Simulation summary

crystal & symmetry & case & functional & remark & result & measured \\
\hline
GaB5N6 & P-62m & - & GFN1-xTB (tight binding) & doubtful: it relaxed to a cell whose proportions differ from the given one's by over 8% & m_h* (harmonic average over directions) 1.263 m_e & - \\
SbBN2 & P3m1 & - & SCAN & doubtful: it includes the strain energy of another functional's geometry & ΔH_f 0.38 eV per atom & - \\
HfSiC2 & P6_3mc & pressure: 2.5 GPa & WC & - & atomic volume 13.0 Å³ per atom & - \\
Pt2CsTe3 & R-3m & - & r2SCAN meta-GGA & - & electron effective mass 0.30 m_e & - \\
NbO2 & Fm-3m & at 6 GPa & WC & - & atomic volume 9.8 Å³ per atom & NbO2 (I41/a) at ambient pressure: volume 11.68 Å³/atom (diffraction) \\
PbCdLi2 & Fm-3m & - & PBE+D3 & without LO-TO splitting & maximum zone-center phonon frequency (no LO-TO splitting) 280 cm-1 & - \\
MoW2N3 & R3 & - & PET-MAD-S 1.6 (machine-learned potential) & - & B_0 251 GPa & - \\
CdMnPI & Cm & -2% biaxial strain in the (001) plane & DFT-LDA & - & DOS within ~0.4 eV of E_F 0.417 states/eV per atom; largest local magnetic moment (spin contribution) 3.420 μ_B; ΔE vs. the undeformed cell 2.563 meV atom⁻¹; average in-plane stress (σ_xx + σ_yy)/2 (tensile > 0) -0.984 GPa & - \\
ordered Ba0.5Sr0.25Ca0.25TiO3 & I4/mmm & (110) in-plane biaxial strain of +2%, no out-of-plane cell relaxation & r2SCAN+rVV10 & - & ΔE vs. the undeformed cell 12.71 meV atom⁻¹; average in-plane stress (σ_xx + σ_yy)/2 (tensile > 0) 7.978 GPa & - \\
ZnBeS2 & I-42d & - & DFT (PBE) & - & elastic stiffness coefficient c13 59.08 GPa; elastic stiffness coefficient c33 117.7 GPa; elastic stiffness coefficient c44 60.54 GPa; VRH Poisson's ratio 0.256; aggregate compressional wave velocity V_P 6.515 km s⁻¹; speed of sound (shear waves, polycrystal) 3.730 km s⁻¹ & - \\
BeAu2SiC2 & P-6m2 & - & r2SCAN+rVV10 & - & DOS within ~0.2 eV of E_F 0.349 states/eV per atom & - \\
Ni4CoSi10 & C2/m & - & DFT (PBE) & - & atomic volume 13.2 Å³ per atom & - \\
HfZr & P-6m2 & -1.5% biaxial strain in the (0001) plane & r2SCAN meta-GGA & without LO-TO splitting & maximum zone-center phonon frequency (no LO-TO splitting) 123 cm-1 & - \\
WZr2SnSe8 & P3m1 & - & rev-vdW-DF2 & - & ΔH_f -0.79 eV per atom & - \\
Zr2ScKO6 & P4/mmm & - & DFT (PBEsol) & - & calculated minimum vertical band gap 1.985 eV & - \\
SnRuSr2O6 & P4/mmm & pressure: 8 GPa & r2SCAN meta-GGA & not the ground state; doubtful & net spin moment 0.20 μB per atom & - \\